Q: What does LDA give for Pb4S3Se (space group Cmmm) (-3% biaxial strain in the (001) plane)?
A: The calculated band-gap energy is 0.00 eV.

Task: estimate the GW (G0W0 from LDA) result for BeLiP (space group P4/nmm, #129) (biaxially strained by +1.5% in the (001) plane).
Answer: calculated band-gap energy 2.04 eV

Q: What does B3LYP give for C-type lutetium pyrosilicate?
A: The calculated band-gap energy is 6.74 eV.
In experiments on it, the optical gap is 7.15 eV (10 K, exciton peak in synchrotron VUV luminescence excitation).

Q: What does r2SCAN+rVV10 give for C14 Al2Hf (space group P63/mmc, #194)?
A: The calculated band-gap energy is 0.00 eV.